At the DFT (PBEsol) level, BaZrO₃ (barium zirconate) (No. 140) (remark: doubtful: two programs disagree under PBEsol) shows an elastic Debye temperature θ_D of 480.2 K. When BaZrO3 (Pm-3m) is measured, the Debye temperature is 544 K (from elastic constants, ultrasonic pulse echo).